Computed values

Compound & Symmetry & System & experiment & Method & Remark & Result \\
\hline
TiWCN & P$\bar{3}$m1, no. 164 & -0.75% isotropic strain within the (0001) plane & - & DFT-PBE & - & calculated energy band gap 0.0 eV \\
TiSiC$_2$ & P6$_3$mc, no. 186 & uniaxially strained by +1.6% along [0001] & - & MACE-MPA-0 (machine-learned potential) & - & mean atomic volume 12 Å³ per atom \\
rocksalt HfN & - & (001)-plane biaxial strain: +2.4%, cell clamped out of plane & - & optB88-vdW & without LO-TO splitting & top zone-centre optical mode 490 cm^-1 \\
Zn$_5$S$_2$Se$_2$Te & I$\bar{4}$m2, no. 119 & - & - & SCAN & doubtful: it includes the strain energy of another functional's geometry & formation energy from the elements -0.8 eV atom⁻¹ \\
Hg$_2$STe & P3m1, no. 156 & - & - & Stillinger-Weber (force field) & without LO-TO splitting & top zone-centre optical mode 329 cm^-1 \\
YAuH$_4$ & Cmmm, no. 65 & P = 4.5 GPa & - & DFT-r2SCAN & - & density of states within about 0.2 eV of the Fermi energy 0.079 states/eV per atom \\
MgBaNa$_2$PNO$_8$ & P3, no. 143 & - & - & DFT-PBE & doubtful & reciprocal of the direction-averaged inverse hole effective mass 3.245 mₑ \\
Pt$_2$LaSi & R$\bar{3}$m, no. 166 & - & - & BLYP & - & density of states within about 0.2 eV of the Fermi energy 0.550 states/eV per atom; average Fermi velocity 5.657 10⁵ m/s \\
AgBaAs & P6$_3$/mmc, no. 194 & uniaxially strained by +1.5% along [0001] & unstrained AgBaAs (P63/mmc): volume 27.32 Å³/atom (diffraction) & PBE+D4 & - & mean atomic volume 28 Å³ per atom \\
GaAs & P6$_3$/mmc, no. 194 & - & - & DFT-PBE & - & density of states within about 0.2 eV of the Fermi energy 0.443 states/eV per atom; average Fermi velocity 8.523 10⁵ m/s \\
TiCrCN & Cm, no. 8 & - & - & DFT-PBEsol & - & mean atomic volume 9 Å³ per atom \\
WMoS2Te2 & P-6m2 & +1% uniaxial strain along [0001] & - & PET-OMAD-S+D3(BJ) (machine-learned potential) & - & E$_{strained}$ − E$_{unstrained}$ 0.603 meV atom⁻¹; uniaxial normal stress (compression negative) 0.938 GPa \\